Computed values

compound & space group & case & functional & remark & result & observed \\
\hline
Mg6ZnInGa & P-62c & - & vdW-DF-C09 & doubtful: it includes the strain energy of another functional's geometry & formation energy -0.1 eV per atom & - \\
Ag1 Ga2 Pd2 Sc1 & No. 164 & neutral antisite Pd on the Ga sublattice (Pd(Ga)), 36-atom cell, μi = μi(pure element) & DFT (PBEsol) & - & formation energy 0.3 eV & - \\
Al1 As4 Ga6 Sb3 & No. 8 & neutral vacant As site (Va(As)) (site 1 of 4), 42-atom cell, μi = μi(pure element) & MACE-MPA-0 (machine-learned potential) & - & formation energy 2.1 eV & - \\
Bi1 N2 S1 Ti4 & No. 187 & neutral antisite Ti on the Bi sublattice (Ti(Bi)), calculated in a cell of 32 atoms & DFT (r2SCAN) & - & mean outward shift of the defect site's first shell of neighbours -0.015 Å; largest shift of a host atom 0.066 Å & - \\
Ag1 Cd3 Cu2 Mg2 & No. 21 & - & vdW-DF & doubtful: it includes the strain energy of another functional's geometry & energy of mixing from MgAg2Cu and MgCd2Cu in the I4/mmm structure -8.516 meV/atom & - \\
H1 O2 Sr1 V1 & No. 123 & Ni-for-vanadium substitution (Ni(V)), 1 out of 8 & DFT (r2SCAN) & - & lattice constant a 3.938 Å; lattice constant c 3.637 Å; mean distance from the doped site to its 6 nearest neighbours 1.939 Å; change in volume per atom -0.768 % & - \\
Cu1 Mg1 Pd2 & No. 123 & Zn-for-Pd substitution (Zn(Pd)), 1 out of 16 & DFT (PBEsol) & - & substitution energy 0.1 eV & - \\
Ba2 Br1 Cl3 H2 & No. 6 & - & DFT (r2SCAN) & - & density 3.692 g/cm³; mean distance to the nearest neighbour 2.478 Å; lattice constant a 5.237 Å; lattice constant b 5.327 Å; lattice constant c 7.465 Å; β of the conventional cell 90.70 ° & - \\
1T-HfS₂ & - & Sr-for-Hf substitution (Sr(Hf)), 1 out of 9 & LDA+SOC & - & calculated widest gap near the Fermi level 1.013 eV; calculated gap between filled and empty levels 0.000 eV & undoped HfS2 (P-3m1): band gap = 1.7 eV \\
Ni2 O6 Sr1 Te1 & No. 146 & neutral vacant Ni site (Va(Ni)) (site 2 of 2), 40-atom cell, μi = μi(pure element) & DFT (PBEsol) & - & formation energy 0.3 eV & - \\
C1 Mo1 W1 & No. 164 & (101̄0)-oriented surface, 7.9 Å thick & DFT (LDA) & - & work function 3.6 eV & - \\
ScPS4 & - & neutral S vacancy (site 4 of 4) in a sheet, 36-atom cell & DFT (PBEsol) & doubtful & electron affinity 4.6 eV & - \\
Ga5 In1 Sb6 & No. 3 & Ti-for-Ga substitution (Ti(Ga)) (site 2 of 3), 1 out of 10 & DFT (PBEsol) & doubtful: the moment doesn't fit the electron count, so bands are partly filled on this k-mesh & calculated gap between filled and empty levels 0.000 eV & - \\
Cu1 K2 Nb1 Se4 & No. 70 & (010)-oriented surface, 16.7 Å thick & DFT (PBEsol) & - & ionization energy 4.6 eV & - \\
Cr1 K1 O2 & No. 194 & - & hybrid DFT (HSE06) & not the ground state & magnetic moment 0.8 μB per atom & - \\
Mo2Sb3 & C2/m & (100) surface, 5.9 Å film & DFT (PBEsol) & - & density of states within about 0.2 eV of the Fermi level 0.399 states/eV per atom & - \\